Calculated properties

Formula & Space group & System & Functional & Remark & Result & lab value \\
\hline
monoclinic PtPdGeSi & Cc & - & PBEsol & - & volume per atom 15.4 Å³/atom & - \\
CsCl-type CsAu & - & ε_[001] = -2.4%, uniaxial & PBE & - & volume per atom 41.2 Å³/atom & unstrained CsAu (Pm-3m): volume 38.60 Å³/atom (293 K, diffraction) \\
rhombohedral NaInO2 & R-3m & - & vdW-DF & - & calculated energy gap 2.06 eV & band gap 3.9 eV (rhombohedral delafossite, powder, diffuse reflectance spectroscopy) \\
CuScCl4 & P2/m & - & HSEsol & - & calculated lowest direct bandgap 2.046 eV & - \\
B2 RuAl & - & pressurized to 6 GPa & PET-OMat-S (machine-learned potential) & - & volume per atom 13.2 Å³/atom & RuAl (Pm-3m) at ambient pressure: volume 13.39 Å³/atom (diffraction) \\
LiCrRu2 & Fm-3m & - & MACE-MPA-0 (machine-learned potential) & - & isotropic shear modulus μ (Hill approximation) 68.59 GPa; polycrystalline Young's modulus (Hill) 180.2 GPa; elastic modulus C11 244.3 GPa; elastic modulus C12 119.5 GPa; elastic modulus C44 73.06 GPa; isotropic Poisson ratio (VRH) 0.314 & - \\
rhombohedral Ti2Nb3N5 & R-3m & ε_biax = -1% in the (11-20) plane & MACE-MPA-0 (machine-learned potential) & - & strain-induced change in total energy 2.976 meV/atom; mean biaxial stress (tension positive) -4.665 GPa & - \\
trigonal AuGaSe2 & P3m1 & - & PW91 & - & density of states N(E) averaged over approximately E_F ± 0.2 eV 0.283 states/eV per atom & - \\
orthorhombic FeCoNi2B2 & Fmm2 & - & rVV10 & - & volume per atom 8.9 Å³/atom & - \\
Cs2HgO2 & I4/mmm & -1% biaxial strain in the (001) plane & PBEsol & - & calculated lowest direct bandgap 2.135 eV & - \\
tetragonal Ge3C & P-4m2 & - & LDA & - & isotropic shear modulus μ (Hill approximation) 79.96 GPa; polycrystalline Young's modulus (Hill) 194.8 GPa; elastic modulus C11 227.8 GPa; elastic modulus C12 47.38 GPa; elastic modulus C13 72.57 GPa; elastic modulus C33 196.2 GPa & - \\
face-centered cubic W & - & - & GFN1-xTB (tight binding) & doubtful: the cell is unstable against strain in DFT & bulk modulus B 287 GPa & W (bcc, Im-3m): bulk modulus 311 GPa (single crystal, 300 K, adiabatic) \\